According to PET-OMat-S (machine-learned potential), CrZrN₂ (P4/mmm, tetragonal) (remark: without LO-TO splitting) has a maximum zone-center phonon frequency (no LO-TO splitting) of 528 cm⁻¹.
At the DFT (LDA) level, alpha-tin monoxide (P4/nmm, tetragonal) (remark: without LO-TO splitting) shows a maximum zone-center phonon frequency (no LO-TO splitting) of 469 cm⁻¹.
At the DFT (LDA) level, titanium nitride (under biaxial strain of +1.5% in the (001) plane) (remark: without LO-TO splitting) shows a maximum zone-center phonon frequency (no LO-TO splitting) of 568 cm⁻¹.
At the PET-OMat-S (machine-learned potential) level, CdHg₅S₆ (Pm, monoclinic) (remark: without LO-TO splitting) shows a maximum zone-center phonon frequency (no LO-TO splitting) of 268 cm⁻¹.
According to DFT (PBE), Cd₂HgS₂Se (P3m1, trigonal) (+1.6% biaxial strain parallel to (0001), zero out-of-plane strain) (remark: without LO-TO splitting) has a maximum zone-center phonon frequency (no LO-TO splitting) of 258 cm⁻¹.
At the PET-OMat-S (machine-learned potential) level, TiBi₂FeO₆ (C2/m, monoclinic) (remark: without LO-TO splitting) shows a maximum zone-center phonon frequency (no LO-TO splitting) of 621 cm⁻¹.
According to MACE-MPA-0 (machine-learned potential), In3Al2P5 (R3m) (remark: without LO-TO splitting) has a maximum zone-center phonon frequency (no LO-TO splitting) of 430 cm⁻¹.
According to r2SCAN+D4, wurtzite magnesium oxide (P6₃mc, hexagonal) (+1.8% [11̄00]/[0001] shear strain) (remark: without LO-TO splitting) has a maximum zone-center phonon frequency (no LO-TO splitting) of 543 cm⁻¹. As measured, unstrained MgO (rocksalt, Fm-3m) has a highest zone-centre phonon of 396 cm⁻¹ (single crystal, 300 K, infrared spectroscopic ellipsometry).
At the DFT (PBEsol) level, RuPt₂Ni (P4/mmm, tetragonal) (-2.4% strain applied along the [110] axis) (remark: without LO-TO splitting) shows a maximum zone-center phonon frequency (no LO-TO splitting) of 228 cm⁻¹.
At the PBE+D3(BJ) level, In4P2AsSb (P-4m2) (+1.5% biaxial strain in the (001) plane, other dimensions held) (remark: without LO-TO splitting) shows a maximum zone-center phonon frequency (no LO-TO splitting) of 293 cm⁻¹.
According to DFT (PBE), Sc3InN4 (Pmmm) (+1.5% shear strain between [100] and [010]) (remark: without LO-TO splitting) has a maximum zone-center phonon frequency (no LO-TO splitting) of 578 cm⁻¹.
At the DFT (LDA) level, InAlAsSb (P3m1) (-0.75% biaxial strain in the (10-10) plane) (remark: without LO-TO splitting) shows a maximum zone-center phonon frequency (no LO-TO splitting) of 350 cm⁻¹.
At the PET-OMat-S (machine-learned potential) level, Pt₃Zn₃Sn₂ (Pm, monoclinic) (remark: without LO-TO splitting) shows a maximum zone-center phonon frequency (no LO-TO splitting) of 205 cm⁻¹.
At the DFT (PBEsol) level, Cd₃Mn₂Te₅ (R3̄m, rhombohedral) (remark: not the ground state; without LO-TO splitting) shows a maximum zone-center phonon frequency (no LO-TO splitting) of 166 cm⁻¹.
At the PET-MAD-S 1.6+D3(BJ) (machine-learned potential) level, In₆PAs₃Sb₂ (Pmm2, orthorhombic) (remark: without LO-TO splitting) shows a maximum zone-center phonon frequency (no LO-TO splitting) of 297 cm⁻¹.
According to PET-MAD-S 1.6+D3(BJ) (machine-learned potential), niobium phosphide (I4₁md, tetragonal) (remark: without LO-TO splitting) has a maximum zone-center phonon frequency (no LO-TO splitting) of 372 cm⁻¹. Experimentally, it has a highest zone-centre phonon of 389.2 cm⁻¹ (non-centrosymmetric body-centred tetragonal (NbAs type), single crystal, 300 K, polarized micro-Raman).
At the DFT (PBEsol) level, Mg3ZnO4 (Pm-3m) (at 15 GPa) (remark: without LO-TO splitting) shows a maximum zone-center phonon frequency (no LO-TO splitting) of 576 cm⁻¹.
At the DFT (PBEsol) level, Ba2F2ClI (P4mm) (+1% uniaxial strain along [110], other dimensions held) (remark: without LO-TO splitting) shows a maximum zone-center phonon frequency (no LO-TO splitting) of 272 cm⁻¹.
At the DFT (PBE) level, AgBaBi (P-6m2) (remark: without LO-TO splitting) shows a maximum zone-center phonon frequency (no LO-TO splitting) of 131 cm⁻¹.
At the DFT (PBE) level, zinc silicon nitride (P3m1, trigonal) (remark: without LO-TO splitting) shows a maximum zone-center phonon frequency (no LO-TO splitting) of 986 cm⁻¹.
At the DFT (PBE) level, epsilon-cobalt monosilicide (remark: without LO-TO splitting) shows a maximum zone-center phonon frequency (no LO-TO splitting) of 423 cm⁻¹. In the lab, it shows a highest zone-centre phonon of 423.4 cm⁻¹ (B20 cubic, single crystal, 40 K, inelastic neutron scattering).
According to PET-OMat-S+D3(BJ) (machine-learned potential), YSc₂AlN₄ (I4̄m2, tetragonal) (remark: without LO-TO splitting) has a maximum zone-center phonon frequency (no LO-TO splitting) of 633 cm⁻¹.
At the PET-OMAD-S (machine-learned potential) level, Si₅Ge₃ (P4̄3m, cubic) (remark: without LO-TO splitting) shows a maximum zone-center phonon frequency (no LO-TO splitting) of 461 cm⁻¹.
At the EAM (force field) level, FeCoPdNi (Pmmm, orthorhombic) (remark: without LO-TO splitting) shows a maximum zone-center phonon frequency (no LO-TO splitting) of 268 cm⁻¹.